monoclinic ordered NiGe0.5Si0.5 (P21/m) / PET-OMat-S (machine-learned potential) / compression modulus: 146 GPa
TiSi2, (001) film, about 11 Å thick / r²SCAN / D(E) averaged from about 0.2 eV below to about 0.2 eV above E_F: 0.516 states/eV per atom
Nb2SeS3Br4 (Cm) / optB88-vdW (remark: doubtful: it includes the strain energy of another functional's geometry) / E_form: -1.1 eV per atom
monoclinic GaAl5AsP5 (Cm) / PBE / mass density: 3.575 g cm⁻³ / mean nearest-neighbour (NN) spacing: 2.528 Å / unit cell dimension a: 13.31 Å / b: 3.618 Å / c-axis lattice parameter: 8.658 Å / conventional-cell β: 104.5 deg
rhombohedral ordered Mg0.6Zn0.4O (R-3m), neutral Zn antisite on the Mg site (ZnMg) (site 1 of 2), pure-element reservoirs, 40-atom supercell / PBEsol / energy of formation: 2.9 eV
rhombohedral Sn4PbS3Te2(11-20) slab (R3m), 8.6 Å slab / PBEsol / VBM depth below vacuum: 4.6 eV
cubic ordered SnTe0.25S0.75 (Pm-3m) / PET-OMat-S (machine-learned potential) / Hill shear modulus: 22.28 GPa / Hill-averaged Young's modulus: 58.58 GPa / maximum zone-centre phonon frequency ω_max of the modelled cell: 120.9 cm⁻¹ / Poisson's ratio (Voigt–Reuss–Hill average): 0.315 / longitudinal sound velocity v_l (polycrystalline): 3.933 km s⁻¹ / transverse elastic wave velocity in the polycrystal: 2.044 km s⁻¹
P-Cu2WS4 / HSE06 / computed energy gap: 2.1 eV [measured: Cu2WS4 (I-42m): optical gap 2.1 eV (roughly, at an unstated temperature, by diffuse reflectance, on a powder)]
orthorhombic RuAl2N3(010) slab (Pmmn), 4.2 Å slab / PBE / work function Φ: 3.8 eV
Fe (Fm-3m) / PBE (remark: doubtful) / D(E) averaged from about 0.2 eV below to about 0.2 eV above E_F: 1.634 states/eV per atom / ⟨v_F⟩: 3.701 10⁵ m/s
trigonal HfTaZrN3 (P3m1), O substitutional on N (ON) (next to 3 Hf and 3 Zr), doped with 16.7% oxygen / PBE / D(E) averaged from about 0.4 eV below to about 0.4 eV above E_F: 0.361 states/eV per atom
monoclinic ordered Hf0.2Ti0.8N (C2/m), neutral vacant N site (VN) (next to 2 Hf and 4 Ti), pure-element reservoirs, 30-atom supercell / PET-OMat-S (machine-learned potential) / energy of formation: 3.1 eV
tetragonal PdAs2 (I4/mmm), isolated sheet, 5-layer-thick film / PBE+D3(BJ) / computed energy gap: 0.0 eV
tetragonal ordered Ti0.5Zr0.5N (P4/mmm), neutral B interstitial defect (B_i), 32-atom supercell / PBEsol / maximum host-atom displacement: 0.587 Å
monoclinic Zn2Al3 (C2/m), In substitutional on Zn (InZn), 1 out of 14 / PBEsol / ΔE_sub: 0.6 eV
Fe3Al (Fm-3m), (110) surface, 4.0 Å film / LDA / D(E) averaged from about 0.2 eV below to about 0.2 eV above E_F: 0.890 states/eV per atom / spin polarization near the Fermi level: -13.48 % / highest spin moment of any atom: 2.292 μB
orthorhombic GeSi5(100) slab (Imm2), 5.8 Å thick hydrogen-passivated film / LAK (remark: doubtful: it includes the strain energy of another functional's geometry) / γ (relative to bulk and molecular H2): 0.066 J m⁻²
trigonal SrAlGeH(11-20) slab (P3m1), 6.4 Å slab / PBEsol / work function Φ: 4.1 eV
monoclinic SnGeSb2Te5 (Cm) / SevenNet-l3i5 (machine-learned potential) / E_form: -0.1 eV per atom
YAl3N4 (Cm), (010) surface, 6.6 Å film / PBE / electron affinity (EA): 2.4 eV
LuYIr6BC3 (P-6m2) / PBE / V/N: 13 Å³ per atom
4H-SiC(10-10) slab, 8.0 Å thick hydrogen-passivated film / rev-vdW-DF2 / computed lowest direct bandgap: 2.784 eV [measured: bulk SiC (3C, F-43m): smallest direct gap 6.0 eV (298 K)]
Ag3Sb (Pmm2), Cd substituting for Ag (site 3 of 3), 8.33% Cd / PBE / unit cell dimension a: 3.269 Å / b: 4.751 Å / c-axis lattice parameter: 5.277 Å / ⟨d_NN⟩ (dopant site, 12-fold coordination): 3.090 Å / change in cell volume per atom: 1.653 %
orthorhombic ordered Zr0.25Ti0.75O2 (C222) / LDA+U (remark: doubtful) / hole effective mass (harmonic mean over directions): 2.601 m0
rhombohedral ordered Si0.5Ge2.5N4 (R-3m) / MACE-MPA-0 (machine-learned potential) / Hill shear modulus: 160.3 GPa / Hill-averaged Young's modulus: 381.9 GPa / maximum zone-centre phonon frequency ω_max of the modelled cell: 804.0 cm⁻¹ / formation energy referenced to the Fd-3m phases of Si3N4 and Ge3N4: -0.424 meV atom⁻¹
4H-Ag(0001) slab, 7.2 Å slab / MACE-MPA-0 (machine-learned potential) / surface energy γ: 0.7 J m⁻² [measured: Ag (Fm-3m): mean surface energy 1.1 J/m² (solid-vapour, at the melting point)]
monoclinic MgSnO2(010) slab (P21/m), 3.5 Å slab / PBEsol / electron affinity (EA): 3.0 eV
ordered Al0.75Ga0.25Se, isolated sheet / PBE+D3(BJ) (remark: doubtful) / electron affinity (EA): 3.7 eV
Mg2PCl (P3m1), (11-20) surface, 4.0 Å film / HSE06@PBE / electron affinity (EA): 3.0 eV
orthorhombic ordered Hf0.25Ti0.75Si (Pmmm) / optB88-vdW / D(E) averaged from about 0.4 eV below to about 0.4 eV above E_F: 0.562 states/eV per atom
monoclinic Ta2NbP3 (C2), W substitutional on Ta (WTa) (site 1 of 2), 1 out of 10 / r²SCAN+D3(BJ) (remark: doubtful: it includes the strain energy of another functional's geometry) / ΔE_sub: 1.0 eV
Mn2SiGe (P21), (100) surface, 4.6 Å film / PBE / net spin moment: 1.2 μB/atom